At the PET-MAD-S 1.6 (machine-learned potential) level, NaBaIn2GaP4 (P-42m) shows a volume of 28 Å³ per atom.
According to MACE-MPA-0 (machine-learned potential), Li4Au2AgAl (R-3m) (remark: without LO-TO splitting) has a top optical phonon of 400 cm⁻¹.
At the LDA level, Ti4VCN4 (Immm) (-1.5% biaxial strain in the (001) plane) shows a density of states within about 0.2 eV of the Fermi level of 0.440 states/eV per atom.
At the PBE level, ZnCd3S4 (Pm) shows a calculated band gap of 1.2 eV.
According to PBE, PbSnCTe (R3m) (+1% uniaxial strain along [11-20]) has a density of states within about 0.2 eV of the Fermi level of 0.326 states/eV per atom.
At the PBEsol level, InPd2Sr2 (C2/c) (+4.5% (100) biaxial strain) shows a volume of 26 Å³ per atom. Measurements on unstrained InPd2Sr2 (C2/c) find a volume of 25.54 Å³/atom (diffraction).
According to PBEsol, AlScY2N4 (R3m) (R3m-type order, 20% pairs of dissimilar atoms) has a lattice constant a of 3.250 Å, a lattice constant c of 31.52 Å, a density of 5.284 g/cm³ and a mean distance to the nearest neighbour of 2.268 Å.
According to r2SCAN, Sc2PBr3 (P4/mmm) has a density of states within about 0.2 eV of the Fermi level of 0.316 states/eV per atom.